Calculated properties

Formula  Space group  System  Functional  Remark  Calculated band-gap energy [eV]  experiment
SeO₂  C2/c  -  HSE06+D3(BJ)  doubtful: it relaxed to a cell whose proportions differ from the given one's by over 8%  4.14  -
bcc Ta  -  +2.25% shear deformation between [110] and [001]  HSE12s  -  0.00  unstrained Ta (Im-3m): band gap = 0 eV (a metal, no gap)
wurtzite ZnTe  -  (10-10) biaxial strain, ε = +1.2%  r²SCAN  -  1.66  ZnTe (P63mc): band gap = 2.3 eV (nanostructure, micro-photoluminescence of single nanowires at room temperature)
Pb₃STe₂  P-3m1  -  GW (G0W0@r²SCAN)  -  0.98  -